Simulation summary

formula, space group, system, method, remark, result, measured
YSc4In2N7, Cm, -, MACE-MPA-0+D3(BJ) (machine-learned potential), -, incompressibility 182 GPa, -
ordered CdS0.875Se0.125, P3m1, +4.5% uniaxial strain along [1-100], HSE06+D3(BJ), -, calculated E_gap 1.72 eV, -
ordered CsGeCl1.5Br1.5, Cm, -, GGA-PBEsol, -, reciprocal of the direction-averaged inverse hole effective mass 0.082 m₀; G_VRH 9.83 GPa; E_Hill 24.41 GPa; ν (Hill average) 0.241; aggregate compressional wave velocity VP 2.707 km/s, -
Sn2GeC, P3m1, -, LDA, -, average band velocity magnitude at EF 4.152 10⁵ m/s, -
anti-Ruddlesden-Popper Ca4P2O, -, -, GGA-PBE, -, calculated E_gap 1.15 eV, -
In2GaTe2Se, Immm, "+3% uniaxial strain along [010], other dimensions held", PBEsol+D3(BJ), -, calculated E_gap 0.00 eV, -
HfZrCN, P4/mmm, at 3 GPa, GGA-PBEsol, -, cell volume per atom 11.9 Å³/atom, -
Fe3Ni4Hg, Pmmm, -0.8% biaxial strain in the (001) plane, GGA-PBE, -, longest Fe–neighbour distance in the first coordination sphere 2.751 angstrom; lattice strain Δd/d0 of the (001) planes 1.102 %, -
MoTiC2, P-3m1, -, LDA, -, density of electronic states g(E) within roughly 0.2 eV on either side of the Fermi level 0.509 states/eV per atom; average band velocity magnitude at EF 3.054 10⁵ m/s, -
MoSeTe, -, "two-dimensional crystal, +3% biaxial strain in its plane", SevenNet-0 (machine-learned potential), -, minimum optical phonon frequency ω_min at the Γ point (imaginary modes negative) 90.62 cm⁻¹, -
BaFCl, P4/nmm, -1.5% biaxial strain in the (100) plane, PBEsol+D3, -, cell volume per atom 22.0 Å³/atom, unstrained BaFCl (P4/nmm): volume = 23.56 Å³/atom (diffraction)
ordered Sn0.5Ge0.5Se, Pmc21, -1.5% uniaxial strain along [100], rVV10, -, minimum optical phonon frequency ω_min at the Γ point (imaginary modes negative) 27.00 cm⁻¹, -
ordered Sn0.25Si0.75, P-4m2, on the lattice of GeSi3, GFN1-xTB (tight binding), -, minimum optical phonon frequency ω_min at the Γ point (imaginary modes negative) 28.87 cm⁻¹, -
BaTeF6, Fdd2, +1% uniaxial strain along [010], PET-OMat-S (machine-learned potential), -, cell volume per atom 17.4 Å³/atom, unstrained BaTeF6 (Fdd2): volume = 16.11 Å³/atom (diffraction)
NbSi3C4, P3m1, -, PET-OMat-S (machine-learned potential), without LO-TO splitting, highest phonon wavenumber at q = 0 (without LO–TO splitting) 844 cm⁻¹, -
GaVS4, Cmmm, at 5 GPa, GGA-PBEsol, -, volume strain εV -4.962 %, -